In7GeN6As2 in P1, middle impurity pair by DFT-HSE06 (remark: doubtful) => density of states within about 0.4 eV of the Fermi energy 0.123 states/eV per atom
RhPt4 in R-3m, iridium on the platinum site (next to 12 Pt), 1 of 28 replaced by DFT (LDA) => density of states within about 0.4 eV of the Fermi energy 1.552 states/eV per atom
CaNi4O8 in R-3m by HSE12s => density of states within about 0.4 eV of the Fermi energy 0.000 states/eV per atom, maximum atom-resolved spin moment 1.782 μ_B
MgBeSe2 in I-42d by DD-RSH-CAM => theoretical widest DOS gap near the Fermi level E_F 4.176 eV, theoretical highest occupied to lowest unoccupied eigenvalue gap 4.176 eV
Zr3W3Al2C4 in P3m1, neutral tungsten antisite on the zirconium site (site 3 of 3), cell size N_atoms = 48 by DFT-PBEsol => density of states within about 0.4 eV of the Fermi energy 0.423 states/eV per atom
LaRuGeSi2 in I4mm, Lu substituting for La, 1 in 9 by SOGGA => density of states within about 0.4 eV of the Fermi energy 0.374 states/eV per atom
ordered RhGa0.25Al0.75 in P4/mmm, ruthenium on the rhodium site, 1 of 16 replaced by r2SCAN+SOC (remark: doubtful: it includes the strain energy of another functional's geometry) => substitution energy 0.28 eV
Co2NiCu(11-20) surface in P3m1, 4.9 Å slab by DFT-r2SCAN => total magnetic moment per atom 1.12 μB per atom
Y6AsSe5 in C2/m, N substituting for Se (site 2 of 3), 1 in 15 by DFT-r2SCAN => cell length a 7.015 Å, lattice constant b 12.15 Å, cell parameter along the c axis 7.056 Å, doped-site bond distance d_avg, averaged over the 6 nearest neighbours 2.490 Å, ΔV_atom/V_atom -1.863 %
Mg2Zn2SSe3 in Cm by DFT-HSE06 => theoretical E_g 2.74 eV
IrAl2O6 in P42/mnm, neutral oxygen vacancy (site 2 of 2), cell size N_atoms = 36 by DFT-HSE06 => density of states within about 0.4 eV of the Fermi energy 0.203 states/eV per atom
beta-gallium selenide, silver on the selenium site, 1 of 16 replaced by DD-r2SCANH (remark: doubtful) => theoretical widest DOS gap near the Fermi level E_F 0.576 eV, total magnetic moment per cell 0.500 μ_B, maximum atom-resolved spin moment 0.046 μ_B [experimental value: undoped GaSe (P63/mmc): band gap 2.0 eV]
V4Cr5 in I4/mmm by DFT-PBEsol => E_form -0.06 eV per atom
vanadium(III) oxide (V2O3) in C2/m by DFT-r2SCAN => E_form -2.47 eV per atom [experimental value: V2O3 (R-3c): formation enthalpy -1226 kJ/mol (298 K)]
CuIn2S2Se2 in C2, arsenic on the selenium site, 1 of 10 replaced by N12 => density of states within about 0.4 eV of the Fermi energy 0.547 states/eV per atom
TiRhPtZn in I-4m2, manganese on the rhodium site, 12.5% Mn doping by HISS => density of states within about 0.4 eV of the Fermi energy 0.272 states/eV per atom, spin polarization P close to the Fermi level 0.99 %, total magnetic moment per cell 2.748 μ_B, maximum atom-resolved spin moment 4.243 μ_B
In4SbTe3(100) surface in I4/mmm, 15.3 Å slab by PET-OMAD-S (machine-learned potential) => specific surface energy 0.23 J m⁻²
potassium azide (KN3) in R-3m, (11-20) slab, 4.1 Å slab by DFT-HSE06 => specific surface energy 0.14 J m⁻²
In5AlP6 in Pmm2, neutral aluminum antisite on the indium site (site 3 of 3), 24-atom simulation cell, with respect to the elemental phases by SCAN+rVV10 (remark: doubtful: it includes the strain energy of another functional's geometry) => defect formation enthalpy ΔH_f -0.67 eV
MnPd5 in Amm2, neutral palladium vacancy (site 3 of 3), cell size N_atoms = 36 by DFT-r2SCAN => density of states within about 0.4 eV of the Fermi energy 1.094 states/eV per atom, total magnetic moment per cell 0.000 μ_B, maximum atom-resolved spin moment 4.164 μ_B
SrPd2In in P63/mmc, (10-10) surface, 4.0 Å film by DFT-PBEsol (remark: doubtful) => density of states within about 0.2 eV of the Fermi energy 0.552 states/eV per atom
ordered CdS0.4Se0.6(100) surface in I-4m2, 4.2 Å slab by DFT-PBEsol => theoretical E_g^dir 1.867 eV
In3Ga5TeSe7 in P3m1, neutral indium vacancy (site 3 of 3), 48-atom simulation cell, with respect to the elemental phases by r2SCAN+D3(BJ) => defect formation enthalpy ΔH_f 2.50 eV
Ag2PdSnF8(110) surface in P-1, 7.5 Å slab by HSEsol => theoretical E_g^dir 3.037 eV